Within r2SCAN+D3(BJ), Pt5Se6Te4 (space group P3m1) (+1.5% uniaxial strain along [11-20]) is found to have an average strain perpendicular to the loading direction of -0.602 %.
Within r2SCAN meta-GGA, TaVCu6Zn4 (space group I4/mmm) is found to have a density of states N(E) averaged over approximately E_F ± 0.4 eV of 0.461 states/eV per atom and a highest phonon frequency at q = 0 for the cell used in the calculation of 275.9 1/cm.
Within SCAN+rVV10, InGa3Te2Se2 (space group R3m) (remark: doubtful: it includes the strain energy of another functional's geometry) is found to have an E_form of -0.42 eV/atom.
Within HSE06+D3(BJ), 2H beta-gallium(II) selenide (pressure: 0.5 GPa) is found to have a calculated smallest direct gap of 1.886 eV. When GaSe (P63/mmc) at ambient pressure is measured, the smallest direct gap is 1.97 eV (powder, diffuse reflectance).